Computed values

Task: estimate the GGA-PBE result for a freestanding sheet of Bi3Sb3Se2STe6.
Answer: computed band gap 0.97 eV

Task: estimate the GGA-PBEsol result for MnFe2Co2Ni7 (space group Amm2) (-3.6% biaxial strain in the (001) plane).
Answer: density of states within about 0.4 eV of the Fermi level 0.951 states/eV per atom, spin polarisation near the Fermi level -20.64 %, largest spin moment on one atom 2.852 μB, energy relative to the unstrained cell 43.52 meV/atom and mean in-plane stress, positive in tension -18.73 GPa

Q: What does SCAN give for YIn2AlO6 (space group R3, #146) (uniaxial [0001] strain of +0.8%)?
A: The computed band gap is 2.94 eV.

Q: What does PET-OMat-S (machine-learned potential) give for NiFeSb (space group F-43m, #216) (remark: not the ground state; without LO-TO splitting)?
A: The top optical phonon is 221 cm-1.

Task: estimate the GGA-PBE result for RhNiAl2 (space group P4/mmm, #123) (at a pressure of 4.5 GPa).
Answer: change in volume -2.400 %

Task: estimate the GGA-PBEsol result for 39R-silicon carbide (space group R3m, #160) (biaxially strained by +1.5% in the (0001) plane).
Answer: lattice constant a 3.127 Å, lattice constant c 97.93 Å, density 3.131 g/cm³, mean distance to the nearest neighbour 1.894 Å, shortest distance from C to its first shell of neighbours 1.892 Å and longest distance from C to its first shell of neighbours 1.909 Å
Experimentally, unstrained SiC (33R, R3m) has a = 3.073, c = 82.96 Å. Experimentally, unstrained SiC (hexagonal, P63mc) has a density of 3.2 g/cm³ (300 K).

Q: What does rVV10 give for SiPS3 (space group Pc, #7)?
A: The computed smallest direct gap is 1.667 eV.

Task: estimate the r²SCAN result for CaTi2CrO7 (space group P2_1/m, #11).
Answer: largest spin moment on one atom 2.090 μB

Q: What does GLLB-SC give for calcium phosphide (Ca3P2) (space group P-3m1, #164) (uniaxial [11-20] strain of -1%)?
A: The computed smallest direct gap is 3.251 eV.

Q: What does GGA-PBEsol give for Mg5ZnO6 (space group P31m) (+2% biaxial strain in the (10-10) plane)?
A: The computed smallest direct gap is 2.828 eV.

Task: estimate the r²SCAN result for AgSrAs (space group P42/mmc).
Answer: hole mass (harmonic mean over directions) 0.594 m_e

Task: estimate the MACE-MPA-0 (machine-learned potential) result for CuCNSe (space group R3m, #160).
Answer: energy of formation 0.17 eV/atom

Task: estimate the rev-vdW-DF2 result for Pb3C2Ge (space group Imm2).
Answer: volume 23.0 Å³/atom

Task: estimate the DFT-LDA result for PbNi2O3 (space group Cmmm, #65) (at a pressure of 4 GPa).
Answer: density of states within about 0.2 eV of the Fermi level 0.673 states/eV per atom, spin polarisation near the Fermi level -20.89 % and largest spin moment on one atom 0.166 μB

Q: What does GW (G₀W₀@PBE) give for SrPbTi2O6 (space group P4mm, #99)?
A: The computed smallest direct gap is 3.500 eV.

Task: estimate the r²SCAN result for FeCoNi (space group P3m1).
Answer: net moment 1.74 μB/atom
In experiments on Fe0.3333Co0.3333Ni0.3333 (alloy, Fm-3m), the saturation moment per atom is 1.7 μB (5 K, SQUID magnetometry).

Q: What does r²SCAN give for ordered WSe0.5Te1.5 (space group P3m1, #156)?
A: The computed band gap is 0.84 eV.

Task: estimate the LAK result for MgZnCl4 (space group P-4m2) (-1% uniaxial strain along [110]).
Answer: mean electron mass 0.44 m_e

Q: What does GFN1-xTB (tight binding) give for ordered W0.25Mo0.75S2 (space group Pmm2, #25) (biaxially strained by -1.5% in the (010) plane) (remark: doubtful: it relaxed to a cell whose proportions differ from the given one's by over 8%)?
A: The energy relative to the unstrained cell is 5.058 meV/atom and the mean in-plane stress, positive in tension is -3.154 GPa.

Q: What does MACE-MPA-0 (machine-learned potential) give for TiTa2WCo8 (space group P3m1, #156) (remark: without LO-TO splitting)?
A: The top optical phonon is 336 cm-1.

Q: What does GGA-PBE give for Li2TaNbO6 (space group R-3) (+3% biaxial strain in the (0001) plane)?
A: The volume is 11.3 Å³/atom.

Task: estimate the r²SCAN result for cobalt (Co) (space group Fd-3m, #227).
Answer: volume 11.3 Å³/atom
When Co (Fm-3m) is measured, the volume is 11.17 Å³/atom (diffraction).

Task: estimate the revTPSS result for Sn6O (space group P-31m, #162).
Answer: density of states within about 0.2 eV of the Fermi level 0.537 states/eV per atom

Task: estimate the non-SCC DFTB (tight binding) result for BN (space group Fm-3m).
Answer: energy relative to the wurtzite structure 1882 meV/atom